DFT results

DFT-PBE gives YW₂B₂ in C2/c a net magnetic moment of 0.00 μB/atom. DFT-r2SCAN predicts that ZrRuGe in P4/nmm has a net magnetic moment of 0.00 μB/atom. DFT-r2SCAN predicts that Zr3Co4Sn in I41/amd has a net magnetic moment of 0.50 μB/atom. DFT-r2SCAN predicts that Ra₂NdBiO₆ in R3̄m (remark: 4f moments left out) has a net magnetic moment of 0.00 μB/atom. r2SCAN+rVV10 gives Rb₃As in Fm3̄m a net magnetic moment of 0.00 μB/atom. r2SCAN+rVV10 predicts that BiSI in F4̄3m has a net magnetic moment of 0.00 μB/atom. DFT-r2SCAN gives LuHg₂F₇ in Fd3̄m a net magnetic moment of 0.00 μB/atom. DFT-r2SCAN gives FePd in I41/amd a net magnetic moment of 1.76 μB/atom. When Fe0.5Pd0.5 (alloy, Fm-3m) is measured, the saturation moment per atom is 1.586 μB. DFT-PBE predicts that O3-type NaCrS₂ in R3̄m has a net magnetic moment of 0.00 μB/atom. DFT-HSE06 predicts that cubic SrSnO₃ has a net magnetic moment of 0.00 μB/atom. DFT-r2SCAN gives ZrNbAl in I4/mmm a net magnetic moment of 0.00 μB/atom. DFT-r2SCAN predicts that NaSc₂O₄H in P3̄m1 has a net magnetic moment of 0.00 μB/atom.